Computed values

[vdW-DF-C09] Ta3MoRu4Au4 intermetallic (Imm2): near-Fermi-level density of states (DOS, window half-width ≈ 0.4 eV) = 0.621 states/eV per atom
[rVV10] zirconium tin platinum selenide Zr2SnPtSe8 (P3m1), +1% biaxial strain in the (0001) plane: near-Fermi-level density of states (DOS, window half-width ≈ 0.4 eV) = 0.194 states/eV per atom, ΔE vs. the undeformed cell = 1.956 meV/atom, average of the two in-plane principal stresses (tension taken as positive) = 1.210 GPa
[LDA] lanthanum iron molybdenum carbide LaFeMoC2 (I-4m2): near-Fermi-level density of states (DOS, window half-width ≈ 0.4 eV) = 0.676 states/eV per atom
[PBEsol] Pt2PdAl (Fmmm): near-Fermi-level density of states (DOS, window half-width ≈ 0.4 eV) = 0.556 states/eV per atom, G_H = 71.46 GPa, polycrystalline Young's modulus (Hill) = 194.0 GPa, Voigt-Reuss-Hill Poisson ratio ν_VRH = 0.357, polycrystalline longitudinal sound velocity = 4.627 km s⁻¹, aggregate shear-wave velocity V_S = 2.179 km s⁻¹
[OFR2] LaAg2In intermetallic (Fm-3m): near-Fermi-level density of states (DOS, window half-width ≈ 0.4 eV) = 0.455 states/eV per atom
[rVV10] Pt4S3Se5 (P3m1), +3% biaxial strain in the (0001) plane: near-Fermi-level density of states (DOS, window half-width ≈ 0.4 eV) = 0.284 states/eV per atom, ΔE vs. the undeformed cell = 18.88 meV/atom, average of the two in-plane principal stresses (tension taken as positive) = 4.830 GPa
[PBEsol] ScCu4Sn intermetallic (F-43m): near-Fermi-level density of states (DOS, window half-width ≈ 0.4 eV) = 0.584 states/eV per atom
[HISS] L12 Pt3Sn (Pm-3m): near-Fermi-level density of states (DOS, window half-width ≈ 0.4 eV) = 0.228 states/eV per atom, frequency of the highest optical mode at Γ in the computed cell = 188.4 cm-1
[HSE06] molybdenum palladium selenide MoPd3Se8 (R-3): near-Fermi-level density of states (DOS, window half-width ≈ 0.4 eV) = 0.486 states/eV per atom, ΔE_mix vs. Pbca PdSe2 and Pbca MoSe2 = 5.604 meV/atom
[HSE06] Y2GaSi (Pm): near-Fermi-level density of states (DOS, window half-width ≈ 0.4 eV) = 0.497 states/eV per atom, ΔE_mix vs. Cmcm YGa and Cmcm YSi = -23.45 meV/atom
[HISS] CdInGa4 intermetallic (I-4m2): near-Fermi-level density of states (DOS, window half-width ≈ 0.4 eV) = 0.324 states/eV per atom
[r2SCAN] hafnium manganese iron phosphide HfMnFeP2 (F222): near-Fermi-level density of states (DOS, window half-width ≈ 0.4 eV) = 0.484 states/eV per atom, frequency of the highest optical mode at Γ in the computed cell = 487.3 cm-1
[r2SCAN] YInSc2Te2 (P4mm): near-Fermi-level density of states (DOS, window half-width ≈ 0.4 eV) = 0.826 states/eV per atom
[PBEsol] calcium lanthanum aluminum oxide Ca2LaAlO (P4/mmm): near-Fermi-level density of states (DOS, window half-width ≈ 0.4 eV) = 0.392 states/eV per atom
[LDA (VWN)] MgMnPt2 intermetallic (Pmmm): near-Fermi-level density of states (DOS, window half-width ≈ 0.4 eV) = 0.395 states/eV per atom, largest local magnetic moment (spin contribution) = 3.793 Bohr magnetons
[optB88-vdW] Sc9HfZr2 (Immm): near-Fermi-level density of states (DOS, window half-width ≈ 0.4 eV) = 1.587 states/eV per atom
[r2SCAN] TaCo5 intermetallic (Cmmm): near-Fermi-level density of states (DOS, window half-width ≈ 0.4 eV) = 0.726 states/eV per atom, spin polarization near E_F = -54.93 %, largest local magnetic moment (spin contribution) = 1.744 Bohr magnetons
[optB88-vdW] fct FePt: near-Fermi-level density of states (DOS, window half-width ≈ 0.4 eV) = 0.819 states/eV per atom, spin polarization near E_F = -26.88 %, largest local magnetic moment (spin contribution) = 2.793 Bohr magnetons; vs experimental value: ordered moment 2.8 μB (for Fe, by neutron diffraction, on a bulk sample)
[r2SCAN] Zr3Ta2Al intermetallic (Cmmm): near-Fermi-level density of states (DOS, window half-width ≈ 0.4 eV) = 1.029 states/eV per atom, frequency of the highest optical mode at Γ in the computed cell = 306.8 cm-1
[PBEsol] La2Sc4In3Ga3 (I4/mmm): near-Fermi-level density of states (DOS, window half-width ≈ 0.4 eV) = 0.682 states/eV per atom, G_H = 29.69 GPa, polycrystalline Young's modulus (Hill) = 77.86 GPa, frequency of the highest optical mode at Γ in the computed cell = 236.5 cm-1, ΔE_mix vs. P4/mmm LaSc2In3 and P4/mmm LaSc2Ga3 = 28.82 meV/atom, Voigt-Reuss-Hill Poisson ratio ν_VRH = 0.311
[WC] tungsten iron scandium nitride WFe2ScN (P4/mmm): near-Fermi-level density of states (DOS, window half-width ≈ 0.4 eV) = 0.788 states/eV per atom, largest local magnetic moment (spin contribution) = 1.994 Bohr magnetons
[r2SCAN] Ni6SnPb (Cmmm): near-Fermi-level density of states (DOS, window half-width ≈ 0.4 eV) = 0.927 states/eV per atom, frequency of the highest optical mode at Γ in the computed cell = 256.6 cm-1, ΔE_mix vs. I4/mmm Ni3Sn and I4/mmm Ni3Pb = 2.642 meV/atom
[TM] vanadium telluride VTe4 (C2/c): near-Fermi-level density of states (DOS, window half-width ≈ 0.4 eV) = 0.338 states/eV per atom, spin polarization near E_F = 10.36 %, largest local magnetic moment (spin contribution) = 1.287 Bohr magnetons
[r2SCAN] Li3Cu2 (Fmmm): near-Fermi-level density of states (DOS, window half-width ≈ 0.4 eV) = 0.336 states/eV per atom, frequency of the highest optical mode at Γ in the computed cell = 446.1 cm-1